{"compound": "AgCuZnSiTe4", "space_group": "I-4", "method": "PBEsol", "volume [A^3/atom]": 27}
{"compound": "TaHf2AlB8", "space_group": "P6/mmm", "method": "r2SCAN", "mass density [g/cm^3]": 9.635, "mean NN distance [Å]": 2.001, "lattice parameter a [Å]": 3.082, "lattice constant c [Å]": 13.65, "avg. NN distance at the Hf site (12 neighbors) [Å]": 2.514}
{"compound": "Mg6TaNbN6", "space_group": "Amm2", "method": "PBEsol", "mass density [g/cm^3]": 4.608, "mean NN distance [Å]": 2.026, "lattice parameter a [Å]": 4.443, "lattice parameter b [Å]": 7.844, "lattice constant c [Å]": 10.42, "average distance from Ta to its 3 nearest neighbors [Å]": 1.932}
{"compound": "LaNi3Cu2", "space_group": "P6/mmm", "method": "r2SCAN", "volume [A^3/atom]": 14}
{"compound": "Al3Au4Zn", "space_group": "P4/mmm", "method": "PBEsol+D3(BJ)", "near-Fermi-level density of states (DOS, window half-width ≈ 0.2 eV) [states/eV per atom]": 0.251}
{"compound": "LiCaSeCl", "space_group": "R3m", "method": "HSE06", "calculated E_g [eV]": 4.0}
{"compound": "Ag2ZnGeSeTe3", "space_group": "Cm", "system": "on the lattice of Ag2CdGeSeTe3", "method": "r2SCAN", "remark": "without LO-TO splitting", "maximum zone-center phonon frequency (no LO-TO splitting) [1/cm]": 220}
{"compound": "Mg6Ti2NbPb3", "space_group": "C2/m", "method": "MACE-MPA-0 (machine-learned potential)", "formation energy from the elements [eV per atom]": 0.1}
{"compound": "InSn", "space_group": "Pm-3m", "method": "LDA", "remark": "without LO-TO splitting", "maximum zone-center phonon frequency (no LO-TO splitting) [1/cm]": 90}
{"compound": "scheelite-type YAsO4", "experimental value": "YAsO4 (I41/amd): volume 12.40 Å³/atom (diffraction)", "method": "r2SCAN", "volume [A^3/atom]": 12}
{"compound": "Ba4BiAsO8", "space_group": "Cmmm", "system": "-1.5% uniaxial strain along [100]", "method": "r2SCAN-L", "calculated minimum direct energy gap [eV]": 2.086}
{"compound": "orthorhombic GeSe", "system": "-1% biaxial strain in the (001) plane", "experimental value": "unstrained GeSe (gamma, hexagonal layered, P63mc): highest zone-centre phonon 269 cm⁻¹ (Raman spectroscopy)", "method": "r2SCAN+rVV10", "remark": "without LO-TO splitting", "maximum zone-center phonon frequency (no LO-TO splitting) [1/cm]": 238}
{"compound": "SnTaGe2", "space_group": "P3m1", "method": "r2SCAN", "near-Fermi-level density of states (DOS, window half-width ≈ 0.4 eV) [states/eV per atom]": 0.448}
{"compound": "Ba3In2As2P2", "space_group": "C2", "method": "HSE06", "remark": "doubtful: it includes the strain energy of another functional's geometry", "mixing enthalpy with respect to C2/c Ba3In2P4 and C2/c Ba3In2As4 [meV per atom]": 3.989}
{"compound": "MgY3C", "space_group": "Pm-3m", "system": "+3% uniaxial strain along [110]", "method": "r2SCAN", "mass density [g/cm^3]": 3.982, "mean NN distance [Å]": 2.704, "shortest Y–neighbor distance in the first coordination shell [Å]": 2.464, "largest Y–ligand distance in the first coordination shell [Å]": 2.532, "mean ε_trans [%]": -0.730}
{"compound": "Hf2Zn3Ga", "space_group": "Pmm2", "method": "optB88-vdW", "near-Fermi-level density of states (DOS, window half-width ≈ 0.2 eV) [states/eV per atom]": 0.469}
{"compound": "Pb4HgSSe4", "space_group": "R3m", "method": "r2SCAN", "remark": "doubtful", "hole effective mass (harmonic mean over directions) [m0]": 0.273}
{"compound": "delafossite YCuO2", "space_group": "R-3m", "system": "+1.6% biaxial strain in the (0001) plane", "method": "PET-OMAD-S+D3(BJ) (machine-learned potential)", "average κ_L at room temperature [W/mK]": 16.39, "κ_ph(300 K) perpendicular to the c axis [W/mK]": 15.12, "lattice thermal conductivity in the c direction at room temperature [W/mK]": 18.92, "κ_l,avg (300 K, no isotope scattering) [W/mK]": 16.54}
{"compound": "Ta2WO8", "space_group": "Cm", "system": "+2.25% biaxial strain in the (001) plane, other dimensions held", "method": "SevenNet-0 (machine-learned potential)", "remark": "without LO-TO splitting", "maximum zone-center phonon frequency (no LO-TO splitting) [1/cm]": 777}
{"compound": "SnHfV2S8", "space_group": "P2/m", "method": "HSE06+D3(BJ)", "remark": "doubtful: the cell isn't fully relaxed", "volume [A^3/atom]": 19}
{"compound": "CdGePSb", "space_group": "I212121", "method": "r2SCAN+rVV10", "remark": "doubtful: the gap is so narrow that the bands may be inverted", "hole effective mass (harmonic mean over directions) [m0]": 0.067}
{"compound": "TaNiGe", "space_group": "Pnma", "method": "HSE06", "calculated E_g [eV]": 0.0}
{"compound": "CGe2Si5", "space_group": "I-42m", "system": "+0.75% shear strain between [110] and [001]", "method": "evGW0@r2SCAN", "calculated minimum direct energy gap [eV]": 0.910}
{"compound": "Ta7Pt", "space_group": "I4/mmm", "system": "-1.5% uniaxial strain along [100], other dimensions held", "method": "EAM (force field)", "remark": "without LO-TO splitting", "maximum zone-center phonon frequency (no LO-TO splitting) [1/cm]": 164}